DFT results

PbGeSe3 [#156], +3% biaxial strain parallel to (0001) by rVV10 -> lattice parameter a 4.122 angstrom, unit-cell edge length c 9.124 angstrom, D_calc 6.392 g/cc, average nearest-neighbor distance 2.837 angstrom, distance from selenium to the closest atom in its first coordination shell 2.742 angstrom, distance from selenium to the furthest atom in its first coordination sphere 2.912 angstrom
Ge2BiSbTe5 [#8], -2.25% biaxial strain parallel to (001) by r2SCAN meta-GGA -> lattice parameter a 13.37 angstrom, unit cell dimension b 5.991 angstrom, unit-cell edge length c 9.560 angstrom, D_calc 6.475 g/cc, average nearest-neighbor distance 2.802 angstrom, distance from germanium to the closest atom in its first coordination shell 2.720 angstrom
Sn5CdO6 [#8], under an applied pressure of 10 GPa by r²SCAN+D3(BJ) -> lattice parameter a 9.933 angstrom, unit cell dimension b 5.229 angstrom, unit-cell edge length c 6.796 angstrom, D_calc 7.644 g/cc, average nearest-neighbor distance 2.141 angstrom, mean distance between the cadmium site and the 4 closest atoms 2.281 angstrom
In4N3P [#156] by DFT (PBEsol) -> lattice parameter a 3.661 angstrom, unit-cell edge length c 12.15 angstrom, D_calc 6.267 g/cc, average nearest-neighbor distance 2.204 angstrom
TaBiBa2S6 [#225] by DFT (PBEsol) -> lattice parameter a 10.14 angstrom, D_calc 5.465 g/cc, average nearest-neighbor distance 2.667 angstrom, distance from sulfur to the closest atom in its first coordination shell 2.405 angstrom, distance from sulfur to the furthest atom in its first coordination sphere 2.663 angstrom
ordered ZnS0.875Se0.125 [#6], ε_[010] = +3%, uniaxial by DFT (PBE) -> lattice parameter a 6.627 angstrom, unit cell dimension b 3.988 angstrom, unit-cell edge length c 12.63 angstrom, D_calc 4.111 g/cc, average nearest-neighbor distance 2.367 angstrom, distance from sulfur to the closest atom in its first coordination shell 2.342 angstrom
Al6As2PSb3 [#8] by DFT (PBEsol) -> lattice parameter a 7.205 angstrom, unit cell dimension b 12.48 angstrom, unit-cell edge length c 7.230 angstrom, D_calc 3.834 g/cc, average nearest-neighbor distance 2.480 angstrom, β angle of the conventional unit cell 109.4 °
LaTaTe [P4/nmm], at 8 GPa by DFT (PBE) -> lattice parameter a 3.913 angstrom, unit-cell edge length c 10.29 angstrom, D_calc 9.432 g/cc, average nearest-neighbor distance 2.987 angstrom, distance from lanthanum to the closest atom in its first coordination shell 3.097 angstrom, distance from lanthanum to the furthest atom in its first coordination sphere 3.913 angstrom
Cu2La [#191] by r2SCAN meta-GGA -> lattice parameter a 4.305 angstrom, unit-cell edge length c 3.851 angstrom, D_calc 7.147 g/cc, average nearest-neighbor distance 2.705 angstrom [lab value: a = 4.345, c = 3.819 Å (diffraction)]
Al2RhLi [#225] by DFT (PBEsol) -> lattice parameter a 6.002 angstrom, D_calc 5.033 g/cc, average nearest-neighbor distance 2.599 angstrom [lab value: a = 5.977 Å (diffraction)]
molybdenum(IV) selenide, sheet by DFT (PBEsol) -> lattice parameter a 3.267 angstrom, average nearest-neighbor distance 2.515 angstrom, thickness t measured between outermost atomic centres 3.329 angstrom, distance from selenium to the closest atom in its first coordination shell 2.515 angstrom, distance from selenium to the furthest atom in its first coordination sphere 2.515 angstrom
Nb2AsP [Cm], -4.5% uniaxial strain along [100] by r2SCAN meta-GGA -> lattice parameter a 11.55 angstrom, unit cell dimension b 3.425 angstrom, unit-cell edge length c 10.32 angstrom, D_calc 7.400 g/cc, average nearest-neighbor distance 2.536 angstrom, distance from niobium to the closest atom in its first coordination shell 2.478 angstrom